DFT results

When Sr2NbRuO6 (I4/m) is calculated with DFT (r2SCAN), the electronic density of states near the Fermi level (within about 0.2 eV) is 0.305 states/eV per atom, the spin polarisation near the Fermi level is -99.81 % and the max. atomic spin moment m_s is 0.800 μB.
We ran DFT-PBE on Ca4Cu2PbBi (R-3m) (at the lattice parameters of Ca4Ag2PbBi) (remark: doubtful) and found that its electronic density of states near the Fermi level (within about 0.2 eV) is 0.307 states/eV per atom.
We ran DFT-PBE on orthorhombic platinum monogermanide ((001) in-plane biaxial strain of +1.5%) and found that its electronic density of states near the Fermi level (within about 0.2 eV) is 0.242 states/eV per atom.
When Pt3Ge (C2/m) (external pressure of 6 GPa) is calculated with DFT-PBE (remark: doubtful), the electronic density of states near the Fermi level (within about 0.2 eV) is 0.247 states/eV per atom.
We ran PW91 on MoRe (Pm-3m) and found that its electronic density of states near the Fermi level (within about 0.2 eV) is 0.986 states/eV per atom and its mean carrier speed at the Fermi energy is 6.074 10⁵ m/s.
When Rh2MnSi (Fm-3m) is calculated with DFT-PBE, the electronic density of states near the Fermi level (within about 0.2 eV) is 0.502 states/eV per atom, the mean carrier speed at the Fermi energy is 3.839 10⁵ m/s, the spin polarisation near the Fermi level is 11.41 % and the max. atomic spin moment m_s is 3.562 μB.
When CaCu5 (P6/mmm) ((11-20) in-plane biaxial strain of +0.5%) is calculated with DFT-PBEsol, the electronic density of states near the Fermi level (within about 0.2 eV) is 0.433 states/eV per atom and the strain energy is 0.093 meV atom⁻¹.
When FeNiP2Br2 (Pm) ((001) in-plane biaxial strain of -3.6%) is calculated with DFT (r2SCAN) (remark: doubtful: it relaxed to a cell whose proportions differ from the given one's by over 8%), the electronic density of states near the Fermi level (within about 0.2 eV) is 0.532 states/eV per atom, the strain energy is 14.83 meV atom⁻¹ and the average in-plane stress (tensile positive) is -3.896 GPa.
When Ru5Cu2Al3 (P2/m) (at 5 GPa) is calculated with DFT-PBE, the electronic density of states near the Fermi level (within about 0.2 eV) is 1.013 states/eV per atom.
When Sn2PbSi5 (Pm) ((001) in-plane biaxial strain of +3.6%) is calculated with DFT (LDA), the electronic density of states near the Fermi level (within about 0.2 eV) is 0.063 states/eV per atom.
When molybdenum mononitride (MoN) (P6_3mc) is calculated with revPBE (remark: doubtful), the electronic density of states near the Fermi level (within about 0.2 eV) is 0.763 states/eV per atom and the mean carrier speed at the Fermi energy is 3.565 10⁵ m/s.
When ReTaAs3 (Cm) is calculated with DFT-PBEsol, the electronic density of states near the Fermi level (within about 0.2 eV) is 0.369 states/eV per atom.
We ran DFT (LDA) on Ti3VAl2C2 (P3m1) (+1% biaxial strain in the (0001) plane) and found that its electronic density of states near the Fermi level (within about 0.2 eV) is 0.451 states/eV per atom.
When a sheet of NbMoS3Se (uniaxially strained by +1.5% along a shortest lattice vector, transverse dimensions unchanged) is calculated with DFT-PBEsol, the electronic density of states near the Fermi level (within about 0.2 eV) is 0.452 states/eV per atom.
When VMoN2 (P6_3/mmc) (+1.6% biaxial strain in (0001), no Poisson relaxation) is calculated with DFT-PBEsol, the electronic density of states near the Fermi level (within about 0.2 eV) is 0.331 states/eV per atom.
We ran LAK on CoAl (R-3m) and found that its electronic density of states near the Fermi level (within about 0.2 eV) is 0.494 states/eV per atom, its mean carrier speed at the Fermi energy is 4.720 10⁵ m/s, its spin polarisation near the Fermi level is -43.16 % and its max. atomic spin moment m_s is 1.559 μB.
When WGeSi (I4mm) (+1.5% biaxial strain in the (001) plane, other dimensions held) is calculated with revPBE, the electronic density of states near the Fermi level (within about 0.2 eV) is 0.176 states/eV per atom, the mean carrier speed at the Fermi energy is 4.512 10⁵ m/s, the strain energy is 9.114 meV atom⁻¹ and the average in-plane stress (tensile positive) is 6.480 GPa.
When ZrHfN2 (P4/mmm) (on the lattice of ZrTiN2) is calculated with DFT (r2SCAN), the electronic density of states near the Fermi level (within about 0.2 eV) is 0.272 states/eV per atom and the mean carrier speed at the Fermi energy is 11.15 10⁵ m/s.
We ran DFT-PBEsol on PdIn2 (R3m) (at the lattice parameters of AuIn2) and found that its electronic density of states near the Fermi level (within about 0.2 eV) is 0.477 states/eV per atom and its mean carrier speed at the Fermi energy is 7.818 10⁵ m/s.
When orthorhombic nickel monogermanide (Pnma) ((010) in-plane biaxial strain of -3%) is calculated with DFT (r2SCAN), the electronic density of states near the Fermi level (within about 0.2 eV) is 0.277 states/eV per atom.
When LaNiO3 (Pm-3m) (external pressure of 3 GPa) is calculated with DFT-PBEsol (remark: doubtful), the electronic density of states near the Fermi level (within about 0.2 eV) is 0.249 states/eV per atom.
When cubic Mn3Ga (Fm-3m) is calculated with DFT-PBE (remark: not the ground state; doubtful), the electronic density of states near the Fermi level (within about 0.2 eV) is 1.065 states/eV per atom and the spin polarisation near the Fermi level is -28.53 %.
We ran DFT-PBE on hexagonal close-packed lutecium (uniaxial strain ∥ [0001]: -2.25%, transverse dimensions constant) and found that its electronic density of states near the Fermi level (within about 0.2 eV) is 1.635 states/eV per atom, its mean carrier speed at the Fermi energy is 3.150 10⁵ m/s and its σ (uniaxial, tension positive) is -2.257 GPa.
When LaPd2Ge2 (I4/mmm) (at the lattice parameters of LaNi2Ge2) is calculated with DFT-PBE, the electronic density of states near the Fermi level (within about 0.2 eV) is 0.506 states/eV per atom.
When Pb3GeSn2 (Imm2) ((010) in-plane biaxial strain of +4.5%) is calculated with DFT-PBE, the electronic density of states near the Fermi level (within about 0.2 eV) is 0.259 states/eV per atom, the strain energy is 27.76 meV atom⁻¹ and the average in-plane stress (tensile positive) is 2.336 GPa.
When face-centered cubic palladium is calculated with rSCAN, the electronic density of states near the Fermi level (within about 0.2 eV) is 2.077 states/eV per atom and the mean carrier speed at the Fermi energy is 2.919 10⁵ m/s.
When IrCu (P-6m2) (-1.5% axial strain in the [1-100] direction) is calculated with DFT-PBE, the electronic density of states near the Fermi level (within about 0.2 eV) is 1.175 states/eV per atom and the mean carrier speed at the Fermi energy is 3.074 10⁵ m/s.
We ran PBE+D3(BJ) on NbSnSe2Te2 (P2/m) (-4.5% biaxial strain in (001), no Poisson relaxation) and found that its electronic density of states near the Fermi level (within about 0.2 eV) is 0.398 states/eV per atom, its strain energy is 38.85 meV atom⁻¹ and its average in-plane stress (tensile positive) is -5.980 GPa.
When TaCSi (Fdd2) (external pressure of 1.5 GPa) is calculated with revTPSS, the electronic density of states near the Fermi level (within about 0.2 eV) is 0.433 states/eV per atom.
When ZnSbAsO (P4/nmm) (at 12 GPa) is calculated with DFT-PBEsol, the electronic density of states near the Fermi level (within about 0.2 eV) is 0.078 states/eV per atom.
When MnP-type iron monoarsenide is calculated with DFT-PBEsol (remark: not the ground state), the electronic density of states near the Fermi level (within about 0.2 eV) is 0.753 states/eV per atom, the spin polarisation near the Fermi level is -63.94 %, the max. atomic spin moment m_s is 0.515 μB and the energy per atom referenced to the P63/mmc structure is -94.54 meV atom⁻¹. When FeAs (Pnma) is measured, the ordered moment is 0.5 μB (orthorhombic MnP-type, powder, for Fe, 12 K, neutron diffraction).
When TiOTe (P3m1) is calculated with DFT-PBEsol, the electronic density of states near the Fermi level (within about 0.2 eV) is 0.668 states/eV per atom and the mean carrier speed at the Fermi energy is 1.984 10⁵ m/s.